DFT results

With DFT-HSE06, we obtain for α-iron disilicide (uniaxial strain ε = -2% along [001]) an electronic DOS in a window of about ±0.2 eV centered on the Fermi energy of 0.323 states/eV per atom, a ⟨v_F⟩ of 3.132 10⁵ m/s, a strain energy of 7.492 meV atom⁻¹ and a uniaxial stress (tension positive) of -10.05 GPa.
Calculations on RbTlSe (space group No. 160) with PET-OMAD-S (machine-learned potential) yield a volume of 36.1 Å³ per atom.
With rSCAN, we obtain for RhIn2 (space group No. 225) a formation energy from the elements of -0.40 eV per atom.
Calculations on ordered Cs0.5K0.5Br0.5I0.5 (space group No. 160) with DD-r²SCANH yield a theoretical smallest direct gap of 6.551 eV.
With DFT-PBEsol, we obtain for KCu3Se2 (space group No. 164) a formation energy from the elements of -0.37 eV per atom.
Calculations on TiGeO4 (space group No. 119) with DFT (LDA) (remark: doubtful: it includes the strain energy of another functional's geometry) yield an enthalpy of mixing ΔH_mix from the I41/amd end members TiO2 and GeO2 of 11.55 meV atom⁻¹.
Calculations on BaAg2Ge2 (space group No. 139) with HSE12s+SOC yield a volume of 23.2 Å³ per atom. Measurements on it find a volume of 22.42 Å³/atom (diffraction).
With DFT (LDA), we obtain for Zr3S5Se (space group No. 8) (remark: doubtful: it includes the strain energy of another functional's geometry) a formation energy from the elements of -1.61 eV per atom.